DFT results

| crystal | space group | case | functional | remark | result | experimental value |
|---|---|---|---|---|---|---|
| monoclinic ZnSiO₃ | C2/m | - | WC | - | heat of formation -2.28 eV atom⁻¹ | ZnSiO3 (phase not stated): formation enthalpy = -294.6 kcal/mol (298 K) |
| tetragonal In₂GaP₃ | I-4m2 | -3% isotropic strain within the (001) plane | PBEsol+D3 | without LO-TO splitting | top zone-centre optical mode 372 cm^-1 | - |
| MnP-type FeP | Pnma | +3.38% shear strain between [010] and [001] | r2SCAN | - | calculated bandgap 0.00 eV | - |
| trigonal NiAuCo₂In₂ | P3m1 | - | rSCAN | doubtful: it includes the strain energy of another functional's geometry | heat of formation 0.09 eV atom⁻¹ | - |
| hexagonal Ti₂PbC | P6₃/mmc | +0.75% isotropic strain within the (0001) plane | PET-OMAD-S (machine-learned potential) | - | energy difference ΔE with respect to the unstrained lattice 1.544 meV atom⁻¹; average in-plane stress (σ_xx + σ_yy)/2 (tensile > 0) 2.155 GPa | - |
| CuPt-ordered Ga2AsSb | R3m | - | r2SCAN | - | volume per atom 25.8 Å³/atom | - |
| tetragonal TiMg | P4/mmm | - | r2SCAN+rVV10 | - | DOS within ~0.2 eV of E_F 0.801 states/eV per atom; average Fermi velocity 3.818 10⁵ m/s; degree of spin polarisation around E_F 7.57 %; largest single-site spin moment (m_max) 0.869 μB | - |
| InS | C2/m | - | optB88-vdW | - | lowest optical-branch frequency at the BZ center (negative for an imaginary mode) 60.80 cm^-1 | - |
| CoFe | Cm | - | PBEsol | - | DOS within ~0.2 eV of E_F 0.796 states/eV per atom; degree of spin polarisation around E_F -61.23 %; largest single-site spin moment (m_max) 2.595 μB | Fe0.5Co0.5 (alloy): ordered moment = 2.9 μB (for Fe, neutron diffraction) |
| 4H-Ge | P63/mmc | - | LDA | - | lowest optical-branch frequency at the BZ center (negative for an imaginary mode) 47.97 cm^-1 | - |
| rock salt CaS | - | - | r2SCAN | - | CBM effective mass 0.42 mₑ | - |
| orthorhombic Au₄AgIn₂Sn | Pmm2 | - | PET-OMat-S (machine-learned potential) | - | volume per atom 21.4 Å³/atom | - |
| tetragonal Y₂PtZn | P4/mmm | ε_biax = +1% in the (001) plane, all other strains zero | BLYP | - | DOS within ~0.2 eV of E_F 0.615 states/eV per atom; average Fermi velocity 4.721 10⁵ m/s; energy difference ΔE with respect to the unstrained lattice 2.410 meV atom⁻¹; average in-plane stress (σ_xx + σ_yy)/2 (tensile > 0) 1.681 GPa | - |
| tetragonal RbSr₃AsSe₂ | P4/mmm | -1% isotropic strain within the (001) plane | AM05 | - | DOS within ~0.2 eV of E_F 0.237 states/eV per atom; energy difference ΔE with respect to the unstrained lattice 1.735 meV atom⁻¹; average in-plane stress (σ_xx + σ_yy)/2 (tensile > 0) -0.728 GPa | - |
| cubic NiCu₇ | Fm-3m | +2% isotropic strain within the (001) plane | GFN1-xTB (tight binding) | - | energy difference ΔE with respect to the unstrained lattice 1.761 meV atom⁻¹; average in-plane stress (σ_xx + σ_yy)/2 (tensile > 0) 0.907 GPa | - |
| TiSiO4 | P2 | -1% biaxial strain in the (001) plane | r2SCAN | - | calculated minimum direct energy gap 4.494 eV | - |
| Cu | Fm-3m | - | PBE | doubtful | crystallographic density D_x 8.800 g cm⁻³ | density = 8.93 g/cm³ (fcc) |
| monoclinic Pd₃Rh₃SbBi₅ | Cm | +1.2% strain applied along the [010] axis | PBE | - | largest Rh–ligand distance in the first coordination shell 2.927 Å; mean transverse normal strain -0.454 % | - |
| rhombohedral InGaAl₂P₄ | R3m | -0.75% strain applied along the [0001] axis | LDA | - | hole eff. mass (directional harmonic avg.) 0.342 mₑ | - |
| monoclinic ScInO₃ | C2/m | - | PBE | - | average of the 4 shortest interatomic distances from the In site 2.133 Å | - |
| monoclinic CoAu₂Ag | C2/m | uniaxially strained by +1.6% along [100], zero transverse strain | PBEsol | - | average nearest-neighbour interatomic distance 2.715 Å; distance from cobalt to the closest atom in its first coordination shell 2.697 Å; largest Co–ligand distance in the first coordination shell 2.892 Å | - |
| C16 Zr₂Fe | - | - | r2SCAN | - | volume per atom 18.6 Å³/atom | volume = 19.01 Å³/atom (diffraction) |
| Hf3Nb2Cr3N8 | Pm | - | PBEsol | - | magnetization M 0.42 μB/atom | - |
| tetragonal SrAu₂O₄ | I4₁/a | - | LDA | - | calculated minimum direct energy gap 1.704 eV | - |